First-principles data

Task: estimate the r2SCAN result for CsRb2KI4 (space group Cmmm, No. 65).
Answer: effective mass of electrons 0.35 m0

Task: estimate the r2SCAN result for L21 MnNi2Al.
Answer: formation energy from the elements -0.51 eV per atom
Experimentally, MnNi2Al (alloy, Pm-3m) has a formation enthalpy of -128 kJ/mol (high-temperature direct reaction calorimetry).

Q: What does HSE06 give for Cd2HgZnTe4 (space group Pm) (remark: doubtful: it includes the strain energy of another functional's geometry)?
A: The mixing enthalpy with respect to Pm Cd3ZnTe4 and Pm Hg3ZnTe4 is 0.881 meV atom⁻¹.

Q: What does PBEsol give for NaNiO2 (space group P21/c)?
A: The atomic volume is 9.8 Å3/atom.
As measured, NaNiO2 (C2/m) has a volume of 9.98 Å³/atom (diffraction).

Task: estimate the r2SCAN result for In5PAs3Sb (space group Imm2, No. 44).
Answer: ρ_calc 5.414 g/cm^3, mean NN distance 2.649 Å, unit-cell edge length a 4.359 Å, lattice parameter b 4.359 Å, unit-cell parameter c 30.72 Å and average distance from the In site to its 4 nearest neighbors 2.668 Å

Task: estimate the HSE06 result for SnAuAgIn (space group I-4m2).
Answer: electronic DOS in a window of about ±0.2 eV centered on the Fermi energy 0.313 states/eV per atom, elastic tensor component C11 95.90 GPa, elastic tensor component C12 69.39 GPa, elastic tensor component C13 55.33 GPa, elastic tensor component C33 93.36 GPa and elastic tensor component C44 -9.68 GPa

Task: estimate the PBEsol result for HfGeSe (space group P4/nmm, No. 129).
Answer: unit-cell edge length a 3.673 Å, unit-cell parameter c 8.125 Å, ρ_calc 10.00 g/cm^3 and mean NN distance 2.712 Å
In the lab, it shows a = 3.69, c = 8.2 Å (diffraction) and a density of 9.8 g/cm³ (tetragonal, X-ray density from lattice parameters).

Task: estimate the r2SCAN result for Cd2AlBiO6 (space group R3, No. 146).
Answer: lowest q = 0 optical phonon frequency ν_opt (minus sign if imaginary) 110.3 1/cm

Task: estimate the HSE06+BSE result for TlPF4 (space group C2).
Answer: exciton binding energy (lowest direct state) 1.241 eV, lowest dipole-allowed exciton energy 4.071 eV and RI at 589 nm (incl. excitons) 1.861

Q: What does PBEsol give for MgGeS3 (space group R-3, No. 148)?
A: The Debye temperature ΘD from the average sound velocity is 393.6 K.

Q: What does SCAN0 give for SnSi5 (space group I-4m2, No. 119)?
A: The calculated min. direct gap is 1.767 eV.

Task: estimate the r2SCAN result for W3Nb (space group Pm-3n, No. 223).
Answer: atomic volume 16.7 Å3/atom

Q: What does HSE06 give for PdB4 (space group R-3m, No. 166)?
A: The atomic volume is 8.1 Å3/atom.

Task: estimate the HSE12s result for A15 Ta3Au (space group Pm-3n) (-0.5% uniaxial strain along [001]) (remark: without LO-TO splitting).
Answer: ω_max(Γ) 254 1/cm

Task: estimate the rSCAN result for LaZnCd (space group P63/mmc, No. 194) (remark: doubtful: it includes the strain energy of another functional's geometry).
Answer: formation energy from the elements -0.37 eV per atom

Q: What does AM05 give for TiPt2Al (space group Fm-3m)?
A: The atomic volume is 14.9 Å3/atom.

Q: What does LDA give for LaVO4 (space group I41/a, No. 88) (initialized in the I41/a phase)?
A: The calculated min. direct gap is 3.277 eV.

Q: What does HISS+SOC give for Lu2Rh2Sb (space group Immm, No. 71)?
A: The calculated band-gap energy is 0.00 eV.

Q: What does WC give for Si2S3O (space group C2) (+1% biaxial strain in the (010) plane)?
A: The calculated band-gap energy is 3.28 eV.

Q: What does r2SCAN+SOC give for Ag2HgSbTe4 (space group I-42m, No. 121)?
A: The formation energy from the elements is -0.06 eV per atom.

Task: estimate the BEEF-vdW result for MgCu2SnSSe3 (space group Cm).
Answer: atomic volume 24.4 Å3/atom

Q: What does r2SCAN give for Sr4SbAs (space group Cmcm, No. 63)?
A: The atomic volume is 35.4 Å3/atom.

Task: estimate the r2SCAN result for Ga6P2AsSb3 (space group P3m1, No. 156) (+2.4% uniaxial strain parallel to [0001]).
Answer: atomic volume 25.3 Å3/atom

Task: estimate the LDA result for anatase-type SnO2 (space group I41/amd) (remark: doubtful: it includes the strain energy of another functional's geometry).
Answer: formation energy from the elements -1.95 eV per atom
When SnO2 (rutile, P42/mnm) is measured, the formation enthalpy is -138.8 kcal/mol.

Q: What does PBEsol give for RbAgZnS2 (space group C2/c, No. 15)?
A: The compression modulus is 46 GPa.

Task: estimate the LDA result for Zr4MoAl3 (space group I4/mmm) (remark: doubtful: it includes the strain energy of another functional's geometry).
Answer: formation energy from the elements -0.34 eV per atom

Q: What does EV93 give for BaMgSO (space group Cmcm, No. 63)?
A: The effective mass of electrons is 0.53 m0.

Task: estimate the MACE-MPA-0 (machine-learned potential) result for Zn2SnSiN4 (space group I-4, No. 82) (biaxially strained by -1% in the (001) plane).
Answer: atomic volume 12.1 Å3/atom

Task: estimate the HISS result for SrCuAs (space group P63/mmc, No. 194).
Answer: lowest q = 0 optical phonon frequency ν_opt (minus sign if imaginary) 81.60 1/cm

Q: What does TM give for InAl5N4Sb2 (space group R3)?
A: The electronic DOS in a window of about ±0.4 eV centered on the Fermi energy is 0.074 states/eV per atom.

Q: What does LDA (VWN) give for Cu2SbTe (space group P-6m2, No. 187) (remark: doubtful)?
A: The mean Fermi speed is 7.989 10⁵ m/s.

Q: What does HSEsol give for BeZnS2 (space group Pmc21, No. 26)?
A: The calculated min. direct gap is 4.441 eV and the harmonic mean of the directional hole effective masses is 0.567 m0.